{"formula": "AgBiS2", "sg": "R-3m", "observed": "AgBiS2 (P-3m1): volume 22.79 Å³/atom (diffraction)", "xc": "r2SCAN+rVV10", "atomic volume [A^3/atom]": 22.5}
{"formula": "GaAsO4", "sg": "P2/c", "observed": "GaAsO4 (P3121): volume 13.61 Å³/atom (173 K, diffraction)", "xc": "r2SCAN+rVV10", "atomic volume [A^3/atom]": 13.0}